Calculated properties

[DFT-LDA] Y₂AlSi₂ (space group Immm), under uniaxial strain of +4.5% in the [010] direction: mean density of states in a window of roughly ±0.2 eV centred on EF = 0.500 states/eV per atom
[rev-vdW-DF2] NiPSe₃ (nickel phosphorus triselenide) (space group R3), (0001) biaxial strain, ε = -0.75%: maximum site-projected spin moment = 0.889 Bohr magnetons, energy difference ΔE with respect to the unstrained lattice = 1.125 meV atom⁻¹, mean biaxial stress (tension positive) = -1.114 GPa
[LAK] NbWTe₄ (space group P-6m2): mean density of states in a window of roughly ±0.2 eV centred on EF = 0.507 states/eV per atom
[PBE+D3(BJ)] HfSnS₄ (space group P2/m) (remark: without LO-TO splitting): top zone-centre optical mode = 326 cm⁻¹
[PBE+U] MgMnSe₂ (space group P-4m2), under 1.5 GPa: calculated band-gap energy = 2.62 eV
[DFT (PBEsol)] ordered MoS₀.₂₅Se₀.₂₅Te₁.₅, 2D form, strained -3% along both in-plane axes: mean nearest-neighbour (NN) spacing = 2.597 Å, vertical distance between the top and bottom atoms = 11.07 Å, shortest Te–neighbor distance in the first coordination shell = 2.677 Å, longest Te–neighbour distance in the first coordination sphere = 2.777 Å
[r2SCAN+D3(BJ)] AlB₅N₆ (space group P-62m), under uniaxial strain of +3% in the [1-100] direction: mean lateral strain ε_lat = -0.605 %
[MACE-MPA-0 (machine-learned potential)] Zr2Si3C3Sn2 (space group R3m): average volume per atom = 17.2 Å^3/atom
[DFT (PBE)] NbMoN2 (space group P-6m2) (remark: doubtful: it includes the strain energy of another functional's geometry): ΔHf = -0.66 eV per atom
[rev-vdW-DF2] GeSc4Te7 (space group P-3m1): electron effective mass m* = 0.61 mₑ
[PBE+D3(BJ)] demicheleite-(Br) (bismuth sulfobromide), (100) biaxial strain, ε = +3%: hole conductivity effective mass (directional harmonic mean) = 1.040 mₑ, energy difference ΔE with respect to the unstrained lattice = 7.268 meV atom⁻¹, mean biaxial stress (tension positive) = 1.381 GPa
[r2SCAN meta-GGA] ordered Sc₀.₅In₀.₅N (space group R-3m), under 8 GPa (remark: without LO-TO splitting): top zone-centre optical mode = 629 cm⁻¹
[r2SCAN meta-GGA] wurtzite gallium arsenide: average volume per atom = 22.7 Å^3/atom; vs experiment: GaAs (F-43m): volume 22.59 Å³/atom (diffraction)
[PW91] In₂NAs (space group P3m1): ΔHf = 0.06 eV per atom
[AM05] BiAsO₄ (bismuth arsenate) (space group I4₁/a), (001) biaxial strain, ε = +2%: calculated minimum direct energy gap = 2.595 eV
[DFT (PBE)] ordered Sn₀.₁₂₅Si₀.₈₇₅C (space group R3m), (0001)-plane biaxial strain: +1%, cell clamped out of plane: hole conductivity effective mass (directional harmonic mean) = 0.624 mₑ, energy difference ΔE with respect to the unstrained lattice = 3.532 meV atom⁻¹, mean biaxial stress (tension positive) = 5.048 GPa